Within DFT (PBEsol), Ge2SiN4 (Pm) is found to have a V/N of 11.7 Å³/atom.

Within PET-OMAD-S (machine-learned potential), Ge3Si2 (R-3m, no. 166) (ε_biax = -2.4% in the (0001) plane) is found to have a V/N of 20.8 Å³/atom.

Within MACE-MPA-0 (machine-learned potential), CoCuIn2Li4 (R3m, no. 160) (ε_biax = +0.75% in the (11-20) plane) is found to have a V/N of 15.7 Å³/atom.

indium monosulfide (P63/mmc, no. 194) was studied in SevenNet-0+D3(BJ) (machine-learned potential), where its V/N equals 26.3 Å³/atom. In the lab, InS (Pnnm) shows a volume of 23.29 Å³/atom (diffraction).

KInTe2 (I4/mcm) was studied in PET-MAD-S 1.6 (machine-learned potential), where its V/N equals 35.0 Å³/atom. When KInTe2 (I4/mcm) is measured, the volume is 33.53 Å³/atom (diffraction).

η-AuSn4 (Ccce, no. 68) (ε_biax = -1.5% in the (001) plane) was studied in DFT (PBEsol), where its V/N equals 24.3 Å³/atom. In the lab, unstrained AuSn4 (Aea2) shows a volume of 24.84 Å³/atom (diffraction).

Within PBE+D4, AlN (F-43m) (-0.75% uniaxial strain along [111]) is found to have a V/N of 10.4 Å³/atom. Measurements on unstrained AlN (P63mc) find a volume of 10.43 Å³/atom (diffraction).

Within DFT-LDA, CdI2-type magnesium iodide is found to have a V/N of 32.6 Å³/atom. Experimentally, MgI2 (P-3m1) has a volume of 34.18 Å³/atom (150 K, diffraction).

Within DFT (PBEsol), CoSeTeY (P3m1, no. 156) is found to have a V/N of 20.5 Å³/atom.

Within DFT (PBE), GaIn3P3Sb (R3m, no. 160) is found to have a V/N of 27.3 Å³/atom.

Within DFT (PBEsol), CoIrRuW (Pmmm, no. 47) (ε_[100] = +1.5%, uniaxial) is found to have a V/N of 13.3 Å³/atom.

Within DFT (PBEsol), AgCu3Rh2 (Pm, no. 6) is found to have a V/N of 13.1 Å³/atom.

gamma-CuBr (F-43m) (+1% biaxial strain in the (001) plane) was studied in DFT (PBEsol), where its V/N equals 21.9 Å³/atom. When unstrained CuBr (F-43m) is measured, the volume is 23.09 Å³/atom (diffraction).

Ag17La2 (R-3m, no. 166) was studied in DFT (r2SCAN), where its V/N equals 19.8 Å³/atom.

Within DFT (r2SCAN), Nb3O8Ti (Immm, no. 71) is found to have a V/N of 11.5 Å³/atom.

Mo3S4Se4Ti (Pmm2, no. 25) was studied in DFT-LDA, where its V/N equals 18.4 Å³/atom.

δ1-molybdenum mononitride was studied in DFT (PBE), where its V/N equals 10.2 Å³/atom. When MoN (P63mc) is measured, the volume is 10.01 Å³/atom (diffraction).

Ta3W2C5 (C2/m) was studied in DFT (r2SCAN), where its V/N equals 10.9 Å³/atom.

CdSnSi2O7 (C2) (-0.75% biaxial strain in the (001) plane) was studied in DFT (PBE), where its V/N equals 12.3 Å³/atom.

MgZr3 (Pm-3m, no. 221) was studied in EAM (force field), where its V/N equals 22.5 Å³/atom.

Within PET-OMat-S+D3(BJ) (machine-learned potential), KLuS2 (R-3m) (+1.5% biaxial strain in the (10-10) plane) is found to have a V/N of 24.5 Å³/atom. In experiments on unstrained KLuS2 (R-3m), the volume is 24.61 Å³/atom (301 K, diffraction).

Within PET-OMat-S+D3(BJ) (machine-learned potential), CdHgTe2 (P3m1, no. 156) (ε_biax = -1% in the (0001) plane) is found to have a V/N of 34.5 Å³/atom.

Within DFT (PBEsol), NbMoN2 (P-3m1) (+3% biaxial strain in the (11-20) plane) is found to have a V/N of 10.6 Å³/atom.

Within DFT (PBE), Ba2HfO6Pb (P4/mmm, no. 123) (ε_biax = +3% in the (001) plane) is found to have a V/N of 16.2 Å³/atom.

Within BLYP, SiSn (P3m1) is found to have a V/N of 29.7 Å³/atom.

lutetium tantalate (P2/c, no. 13) was studied in PET-MAD-S 1.6 (machine-learned potential) (remark: doubtful: this method may have relaxed the cell to another structure than the given one), where its V/N equals 11.8 Å³/atom. In experiments on it, the volume is 11.92 Å³/atom (diffraction).

Within MACE-MPA-0 (machine-learned potential), yttrium oxyselenide (I4/mmm, no. 139) is found to have a V/N of 17.9 Å³/atom.

Within DFT-LDA, LiP5YZn6 (I4mm, no. 107) (1.5 GPa) is found to have a V/N of 16.3 Å³/atom.

thortveitite-type manganese pyrophosphate (C2/m, no. 12) (ε_biax = +0.5% in the (100) plane) was studied in AM05, where its V/N equals 11.4 Å³/atom. As measured, unstrained Mn2P2O7 (C2/m) has a volume of 11.45 Å³/atom (diffraction).

Within LDA+U, O3-lithium cobalt oxide is found to have a V/N of 7.7 Å³/atom. Experiment gives it a volume of 8.06 Å³/atom (diffraction).

silicon (Ia-3, no. 206) was studied in DFT-LDA, where its V/N equals 17.6 Å³/atom. In experiments on it, the volume is 18.26 Å³/atom (diffraction).

As3I3ScV (Pm, no. 6) (ε_biax = -1.2% in the (001) plane) was studied in PBE+D3(BJ), where its V/N equals 27.3 Å³/atom.